{"formula": "spinel LiTi2O4", "sg": "Fd-3m", "xc": "vdW-DF3-opt2", "sound velocity, longitudinal [km s⁻¹]": 7.82, "shear sound velocity [km s⁻¹]": 4.30, "Debye temperature θD [K]": 648, "experiment": "Debye temperature 657 K (normal spinel, ceramic, calorimetric, specific heat)"}
{"formula": "V₂CAs MAX phase", "xc": "revTPSS", "sound velocity, longitudinal [km s⁻¹]": 7.55, "shear sound velocity [km s⁻¹]": 4.34, "Debye temperature θD [K]": 627, "experiment": "Debye temperature 444 K (211 MAX phase, calorimetric)"}